Calculated properties

When tetragonal Cs2TeCl4I2 [I4/m] is calculated with MVS, the calculated width of the largest electronic gap close to EF is 2.281 eV and the calculated HOMO-LUMO gap is 2.281 eV.
When a Si dopant on a Ge site (Si_{Ge}) in tetragonal SrMg6Ge2 [P4/mmm] (1 in 8) is calculated with r2SCAN+SOC, the ΔE_sub is 0.39 eV.
When orthorhombic ZrSnS4 [Pmc2_1] is calculated with rVV10, the enthalpy of formation is -1.03 eV/atom.
We ran BEEF-vdW on a (110)-oriented surface of tetragonal BeCN2 [I-42d] (13.6 Å film) and found that its conduction band minimum below the vacuum level is 2.39 eV.
When Hf3Fe4In [C2/m] is calculated with r2SCAN+rVV10, the mean density of states in a window of roughly ±0.4 eV centred on EF is 0.911 states/eV per atom.
We ran DFT-HSE06 on neutral Au on the Ni site (Au_{Ni}) in cubic ScNi4Au [F-43m] (24-atom cell) and found that its mean density of states in a window of roughly ±0.4 eV centred on EF is 0.464 states/eV per atom.
When rhombohedral Mg2Cd2Zn3O7 [R3m] is calculated with DFT-PBEsol, the calculated width of the largest electronic gap close to EF is 0.283 eV and the calculated HOMO-LUMO gap is 0.283 eV.
When a neutral S self-interstitial (S_{i}) in monoclinic Pb4SnS4Se [Cm] (30-atom cell) is calculated with DFT-r2SCAN, the greatest distance moved by any host atom is 1.020 angstrom.
When Sb substituting for Sn (site 1 of 2) in SnSiGe2 [Pmc21] (1 in 8) is calculated with DFT-r2SCAN, the lattice parameter along the a axis is 4.136 angstrom, the unit-cell edge length b is 8.319 angstrom, the unit-cell edge length c is 11.61 angstrom, the average distance from the impurity site to the 4 nearest atoms is 2.686 angstrom and the relative change in mean atomic volume is 0.666 %.
We ran DFT-HSE06 on the (10-10) surface of LaNiIn [P-62m] (6.4 Å film) and found that its mean density of states in a window of roughly ±0.2 eV centred on EF is 0.490 states/eV per atom.
We ran rVV10 on a Cd dopant on an In site (Cd_{In}) in hexagonal Ni3In (1 in 6) (remark: doubtful) and found that its total magnetic moment per cell is 3.687 μB.
When a neutral Pd self-interstitial (Pd_{i}) in tetragonal Pd5HgSe [P4/mmm] (28-atom cell) is calculated with r2SCAN-L, the mean density of states in a window of roughly ±0.4 eV centred on EF is 0.503 states/eV per atom.
Experimentally, undoped BAs (cubic (zinc blende), F-43m) has a band gap of 1.82 eV (single crystal, 300 K, UV-visible absorption). We ran evGW0@PBEsol on a Bi dopant on an As site (Bi_{As}) in cubic BAs [F-43m] (1 in 27) and found that its calculated width of the largest electronic gap close to EF is 1.581 eV and its calculated HOMO-LUMO gap is 1.581 eV.
When a (101)-oriented surface of tetragonal Ti3Sb [I4/mcm] (4.6 Å film) is calculated with PET-OMAD-S (machine-learned potential), the surface energy σ is 1.44 J/m2.
When a (11-20)-oriented surface of trigonal AuInBi [P3m1] (9.4 Å film) is calculated with WC (remark: doubtful: it includes the strain energy of another functional's geometry), the surface energy σ is 0.65 J/m2.
When a (100)-oriented surface of tetragonal SrMnIrP2 [I-4m2] (3.9 Å film) is calculated with PBEsol+DMFT, the largest screened d-shell local moment in the paramagnetic phase is 3.572 μB and the max. instantaneous d moment is 3.708 μB.
We ran DFT-PBEsol on tetragonal AgCd2AlTe4 [I-42m] and found that its hole effective mass (harmonic mean over directions) is 0.226 m_e, its shear modulus (VRH average) is 15.56 GPa, its Young's modulus (Voigt–Reuss–Hill average) is 41.90 GPa, its C11 is 58.89 GPa, its C12 is 38.60 GPa and its C13 is 39.14 GPa.
We ran PET-OMat-S (machine-learned potential) on a neutral As-site vacancy (V_{As}) (site 4 of 4) in monoclinic HgGa4As4S [Cm] (30-atom cell, from the pure elements) and found that its defect formation enthalpy ΔHf is 2.90 eV.
We ran DFT (LDA) on neutral Ca on the In site (Ca_{In}) (site 1 of 2) in rhombohedral CaIn2PbBr6 [R3] (30-atom cell) and found that its total magnetic moment per cell is 1 μB and its largest atomic spin magnetic moment is 0.437 μB.
When hexagonal Sc2GeN [P6_3/mmc] is calculated with r2SCAN+rVV10, the mean density of states in a window of roughly ±0.2 eV centred on EF is 0.274 states/eV per atom.
When monoclinic OsRh4 [C2/m] is calculated with DFT-r2SCAN, the lattice parameter along the a axis is 4.657 angstrom, the unit-cell edge length b is 2.690 angstrom, the unit-cell edge length c is 11.12 angstrom, the mass density is 14.50 g/cm3, the avg. NN distance rNN is 2.673 angstrom and the average distance from Os to its 12 nearest neighbors is 2.680 angstrom.
When monoclinic YSc5P6 [C2/m] is calculated with DFT-PBEsol, the enthalpy of formation is -1.56 eV/atom.
We ran DFT-HSE06 on a Cu dopant on a Hg site (Cu_{Hg}) in monoclinic Cd2HgZnS4 [Pm] (1 in 4) and found that its ΔE_sub is 0.58 eV.
We ran DFT-PBEsol on a neutral Hf vacancy in Ba2HfSe4 [P21/m] (28-atom cell) and found that its calculated width of the largest electronic gap close to EF is 1.119 eV and its calculated HOMO-LUMO gap is 1.119 eV.
When a Ga dopant on a Cu site (Ga_{Cu}) (site 1 of 2) in beta-Cu3V2O8 (1 in 6) is calculated with DFT-r2SCAN (remark: not the ground state), the total magnetic moment per cell is 4 μB and the largest atomic spin magnetic moment is 0.621 μB.
As measured, CaFeO2Cl (C2/m) has a volume of 16.21 Å³/atom (diffraction). When monoclinic CaFeO2Cl [C2/m] is calculated with DFT-r2SCAN (remark: not the ground state), the average volume per atom is 16.3 Å^3/atom.
When neutral P on the Te site (P_{Te}) in tetragonal UPTe [I4/mmm] (30-atom cell) is calculated with DFT-r2SCAN, the mean density of states in a window of roughly ±0.4 eV centred on EF is 0.847 states/eV per atom, the spin polarisation of the electronic states near the Fermi level is 67.07 %, the total magnetic moment per cell is 18.33 μB and the largest atomic spin magnetic moment is 1.951 μB.
We ran DFT-r2SCAN on a (100)-oriented surface of monoclinic CuIrS2 [C2/m] (11.7 Å film) and found that its conduction band minimum below the vacuum level is 3.44 eV.
When a neutral In-site vacancy (V_{In}) (next to 4 P) in monoclinic In2Ga6P7As [Cm] (32-atom cell) is calculated with DFT-HSE06, the calculated width of the largest electronic gap close to EF is 1.501 eV and the calculated HOMO-LUMO gap is 0.000 eV.
We ran DFT-PBEsol on rhombohedral LiInPb2O6 [R3] and found that its calculated width of the largest electronic gap close to EF is 0.622 eV and its calculated HOMO-LUMO gap is 0.622 eV.
When a Ta dopant on a Ti site (Ta_{Ti}) (8-fold site) in tetragonal Ti4WRu3 [P4/mmm] (1 in 16) is calculated with PBEsol+DMFT, the largest screened d-shell local moment in the paramagnetic phase is 0.083 μB and the max. instantaneous d moment is 1.579 μB.
We ran TM on a neutral O vacancy in PbPoMnO6 [P312] (27-atom cell) and found that its total magnetic moment per cell is 7 μB and its largest atomic spin magnetic moment is 2.623 μB.